Calculated properties

According to hybrid DFT (HSE06), YCoAl<sub>5</sub> [P4/mmm] (uniaxial strain ε = +1% along [100]) has a density of states within about 0.2 eV of the Fermi energy of 0.223 states/eV per atom, a strain energy per atom of 1.077 meV/atom and a uniaxial stress (tension positive) of 2.042 GPa.
At the vdW-DF2 level, Si<sub>7</sub>C [Pmm2] (uniaxial strain ε = -0.8% along [100]) shows a strain energy per atom of 0.660 meV/atom and a uniaxial stress (tension positive) of -1.402 GPa.
According to MS-PBEl, V<sub>2</sub>WO<sub>8</sub> [Cm] has an average electron effective mass of 1.34 m_0.
At the r²SCANh level, FrScTe<sub>2</sub> [P6<sub>3</sub>/mmc] shows a calculated minimum direct band gap of 2.060 eV.
At the DFT (r2SCAN) level, ordered In<sub>0.5</sub>Ga<sub>0.5</sub>Sb [P3m1] shows an enthalpy of formation of -0.20 eV atom⁻¹.
According to PET-OMat-S (machine-learned potential), Fe<sub>2</sub>CoGe [P4/mmm] has a single-crystal elastic constant C44 of 78.51 GPa, a Hill-averaged Poisson ratio of 0.347, a longitudinal sound velocity v<sub>l</sub> (polycrystalline) of 5.069 km/s, a S-wave velocity of the polycrystalline material of 2.452 km/s and a θ<sub>D</sub> from elastic constants of 359.9 K.
At the PET-MAD-S 1.6 (machine-learned potential) level, Li2LaScTe4 [P2/m] shows a volume per atom of 28.7 Å³ per atom.
According to PET-OMat-S (machine-learned potential), La<sub>2</sub>Se<sub>3</sub> [R-3c] has a volume per atom of 33.8 Å³ per atom.
According to DFT (PBEsol), KNa<sub>2</sub>AuO<sub>2</sub> [Pnnm] has a volume per atom of 17.9 Å³ per atom. When it is measured, the volume is 18.71 Å³/atom (diffraction).
At the DFT (PBEsol) level, AgAl<sub>2</sub>S<sub>3</sub>I [Cm] shows a shear modulus (VRH average) of 18.39 GPa, an E<sub>VRH</sub> of 47.99 GPa, a Hill-averaged Poisson ratio of 0.305, a longitudinal sound velocity v<sub>l</sub> (polycrystalline) of 4.128 km/s and a S-wave velocity of the polycrystalline material of 2.187 km/s.
At the hybrid DFT (HSE06) level, ScZrRuCu [F-43m] (on the lattice of ScZrRuIr) shows a calculated energy band gap of 0.00 eV.
At the hybrid DFT (HSE06) level, Mo2AlRh [Pmm2] shows a density of states within about 0.2 eV of the Fermi energy of 0.432 states/eV per atom and an average v<sub>F</sub> of 4.589 10⁵ m/s.
At the DFT (r2SCAN) level, GeSe<sub>2</sub> [I-42d] (+3% (110) biaxial strain, out-of-plane dimension fixed) shows a strain energy per atom of 7.804 meV/atom and a mean biaxial stress (tension positive) of 1.383 GPa.
At the WC level, NaCd<sub>2</sub>GaO<sub>4</sub> [I-42m] (remark: doubtful: it relaxed to a cell whose proportions differ from the given one's by over 8%) shows a single-crystal elastic constant C33 of 61.22 GPa, a single-crystal elastic constant C44 of 39.55 GPa, a Hill-averaged Poisson ratio of 0.372, a longitudinal sound velocity v<sub>l</sub> (polycrystalline) of 4.157 km/s, a S-wave velocity of the polycrystalline material of 1.877 km/s and a θ<sub>D</sub> from elastic constants of 258.3 K.
At the r²SCAN+D3(BJ) level, SnPt<sub>2</sub>S<sub>2</sub>Se<sub>4</sub> [C2/m] (remark: without LO-TO splitting) shows a highest phonon wavenumber at q = 0 (without LO–TO splitting) of 302 cm^-1.
At the DFT (r2SCAN) level, Ag<sub>3</sub>SbS<sub>2</sub>Te<sub>2</sub> [C2] shows a volume per atom of 28.2 Å³ per atom.
At the DFT (LDA) level, NiCuTe [F-43m] (biaxially strained by -3% in the (001) plane) shows a volume per atom of 15.8 Å³ per atom.
At the DFT (PBEsol) level, tetragonal PbTiO<sub>3</sub> (uniaxial strain ε = -2% along [100]) (remark: without LO-TO splitting) shows a highest phonon wavenumber at q = 0 (without LO–TO splitting) of 716 cm^-1. In the lab, unstrained PbTiO3 (tetragonal, P4mm) shows a highest zone-centre phonon of 794 cm⁻¹ (single crystal, A1(LO3) mode, Raman).
At the DFT (PBEsol) level, Ta<sub>2</sub>CoAl<sub>3</sub> [R-3m] (uniaxial strain ε = +0.5% along [11-20]) shows a calculated energy band gap of 0.00 eV.
According to B3LYP, Ag<sub>2</sub>Ga<sub>2</sub>GeO<sub>6</sub> [C2/m] has a calculated energy band gap of 2.66 eV.
At the PET-OMAD-S (machine-learned potential) level, SrPdAs [Cmcm] shows a frequency of the highest optical mode at Γ in the computed cell of 232.0 cm^-1.
At the vdW-DF3-opt1 level, ScIn<sub>2</sub>N<sub>3</sub> [Imm2] shows a calculated minimum direct band gap of 1.153 eV.
At the DFT (PBEsol) level, PdAu<sub>2</sub>Zn<sub>2</sub> [R-3m] (biaxially strained by -0.5% in the (0001) plane) (remark: without LO-TO splitting) shows a highest phonon wavenumber at q = 0 (without LO–TO splitting) of 191 cm^-1.
At the r²SCAN+D3(BJ)-ATM level, Ti2NbC2Si [P-6m2] shows a calculated energy band gap of 0.00 eV.